Calculated properties

DFT-r2SCAN gives As1 Co4 Ge3 La2 in Amm2, No. 38 a mean atomic volume of 17.2 Å^3/atom. EAM (force field) gives Au1 Ta1 in P4/mmm, No. 123 (remark: doubtful: it relaxed to a cell whose proportions differ from the given one's by over 8%) a mean atomic volume of 17.9 Å^3/atom. PET-OMAD-S (machine-learned potential) predicts that antifluorite K₂O has a mean atomic volume of 21.2 Å^3/atom. In experiments on K2O (Fm-3m), the volume is 22.22 Å³/atom (diffraction). DFT (LDA) predicts that ordered Hg₀.₂₅Zn₀.₇₅Se in Amm2, No. 38 has a mean atomic volume of 23.0 Å^3/atom.